Simulation summary

Task: estimate the HSE06 hybrid DFT result for Ba2P2Zn in Ibam.
Answer: computed electronic band gap 1.21 eV

Q: What does r2SCAN meta-GGA give for F4FrGa in P4/nmm?
A: The formation enthalpy is -2.99 eV atom⁻¹.

Task: estimate the r²SCAN+rVV10 result for CsPd2Si2 in I4/mmm.
Answer: net spin moment 0.00 μB per atom

Q: What does r2SCAN meta-GGA give for barium metatantalate in P-31m?
A: The r2SCAN-calculated ε_inf is 3.70.

Q: What does rev-vdW-DF2 give for Br2F2Sn in I4/mmm?
A: The cell volume per atom is 26.4 Å³/atom.

Task: estimate the DFT (PBE) result for PSZr in Immm.
Answer: density 4.72 g/cm³, E_hull (compound itself excluded from the hull) -23 meV per atom, cohesive energy of the solid 5.56 eV atom⁻¹ and density of states at the Fermi level 0.16 per eV per atom

Q: What does PBE give for the Pd3Ir/Ir(111) surface?
A: The d-band centroid is -2.41 eV.

Q: What does r²SCAN+rVV10 give for Cl7InPt(100) in C222?
A: The surface formation energy is 0.20 J/m2.

Q: What does HSE06, with the vacuum from r²SCAN+rVV10 give for the (0001) surface of Te5O12F6 in P-3?
A: The IP (HSE06) is 10.89 eV and the E_vac − E_CBM (HSE06, most stable face) is 7.25 eV.

Task: estimate the r²SCAN+rVV10 result for BeInGaTe4 in I-4.
Answer: density 5.57 g/cm³, E_hull (compound itself excluded from the hull) 11 meV per atom and cohesive energy of the solid 3.21 eV atom⁻¹

Q: What does r2SCAN meta-GGA give for L21 Cu2InSc?
A: The density is 7.40 g/cm³, the E_hull (compound itself excluded from the hull) is 10 meV per atom, the cohesive energy of the solid is 3.91 eV atom⁻¹ and the density of states at the Fermi level is 0.35 per eV per atom.

Q: What does r2SCAN meta-GGA give for LaRuGa in P4/nmm?
A: The density is 7.48 g/cm³, the E_hull (compound itself excluded from the hull) is -59 meV per atom, the cohesive energy of the solid is 4.95 eV atom⁻¹ and the density of states at the Fermi level is 0.36 per eV per atom.

Task: estimate the r2SCAN meta-GGA result for AuCa2Si in Amm2.
Answer: cell volume per atom 25.4 Å³/atom

Task: estimate the PBE with harmonic transition-state theory and trapping result for H in Cu with 1000 ppm Ti at 275 °C.
Answer: log₁₀ of the gas permeability in mol/(m·s·Pa^(1/2)) -14.27

Task: estimate the r2SCAN meta-GGA result for LaRuSi in P4/nmm.
Answer: cell volume per atom 21.6 Å³/atom
As measured, it has a volume of 20.92 Å³/atom (diffraction).

Q: What does DD-r²SCANH with spin-orbit coupling give for Li2S4SnSr in I-42m?
A: The computed electronic band gap is 4.36 eV.
In the lab, it shows a band gap of 3.1 eV (tetragonal).